* purple plague (Al2Au) [Fm-3m, no. 225]: DFT (PBEsol) volume per atom 18.1 Å^3/atom [experiment: volume = 18.00 Å³/atom (diffraction)]
* TiHfCN [P4/mmm], (110) surface, 8.9 Å film: DFT (PBE) average nearest-neighbour interatomic distance 2.142 Å, extent of the slab's atomic coordinates along the surface normal 6.728 Å, shortest interatomic distance d_min 2.033 Å
* GaAl4Sb5 [Imm2], (100) surface, 8.7 Å film: DFT (PBEsol) E_vac − E_CBM 4.19 eV
* orthorhombic SnAg2BaS4 [I222, no. 23], (010) slab, 3.6 Å film: r2SCAN+rVV10 (remark: doubtful: it includes the strain energy of another functional's geometry) surface formation energy 0.40 J/m^2